Crystal	Space group	Case	Theory	Remark	Energy of formation [eV/atom]	expt.
Sb₂SeTe₂	R3m	-	PBE+D3(BJ)	-	-0.16	-
rhombohedral TiBaO₃	R3m	-	SevenNet-0 (machine-learned potential)	-	-3.14	TiBaO3 (P4mm): formation enthalpy -1659.8 kJ/mol (298 K)
Sc2CO	R-3m	-	DFT (LDA)	doubtful: it includes the strain energy of another functional's geometry	-2.13	-
Co-Cu-Pd-In compound CoCu₂Pd₃In₆	P2/m	-	DFT (r2SCAN)	doubtful: it includes the strain energy of another functional's geometry	-0.28	-
ScYSi₂O₇	C2	-	rSCAN	doubtful: it includes the strain energy of another functional's geometry	-3.45	-
K-Li-Sc compound KLi₆Sc	R-3m	-	LAK	doubtful: it includes the strain energy of another functional's geometry	0.19	-
gold lead phosphide (Au₂PbP₂)	Cmcm	-	DFT-PBE	doubtful: it includes the strain energy of another functional's geometry	-0.15	-
potassium tantalum oxide (KTaO₃)	R-3	-	DFT-PBEsol	-	-2.72	KTaO3 (perovskite, Pm-3m): formation enthalpy -1408 kJ/mol (powder, calorimetry)
yttrium copper indium oxide (YCu₂InO₄)	C2/m	-	MS2	doubtful: it includes the strain energy of another functional's geometry	-1.74	-
aluminum germanide (Al₃Ge₂)	P4/mbm	-	DFT-PBE	-	0.18	-
copper nickel oxide (CuNiO₂)	P-4m2	-	DFT-PBE	doubtful: it includes the strain energy of another functional's geometry	-0.68	-
manganese cobalt aluminum nitride (Mn₃Co₃Al₂N₂)	Pmmm	-	DFT-PBEsol	-	-0.41	-
Zr3Mn3Bi2	R32	spins ferromagnetic	DFT-PBE	-	0.09	-
HfAu	Pm-3m	-	DFT-PBEsol	-	-0.47	-
Al₂In₃BN₆	Cm	-	DFT-PBEsol	-	-0.42	-
ordered Cs₀.₅Li₀.₅TaO₃	R3m	-	DFT-PBE	-	-2.49	-
Mo2C	Pbcn	-	MACE-MPA-0 (machine-learned potential)	-	-0.16	formation enthalpy -52.3 kJ/mol (orthorhombic, 298 K)
Al2Ta3C5	C2/m	-	PET-MAD-S 1.6 (machine-learned potential)	-	-0.42	-
ordered Mg₀.₂Hg₀.₈O	R3m	-	DFT (r2SCAN)	doubtful: it includes the strain energy of another functional's geometry	-0.72	-
CuCaGeSe₃	P-6	-	PET-OMat-S (machine-learned potential)	-	-0.51	-
InBP₂	P-4m2	-	PBEsol+D3(BJ)	-	0.06	-
β-TaRu	-	-	TPSS	-	-0.27	-
NbVCP	R3m	-	DFT (LDA)	-	-0.68	-
Au-Pd-In compound AuPd₄In₃	P-6m2	-	PET-OMat-S (machine-learned potential)	-	-0.03	-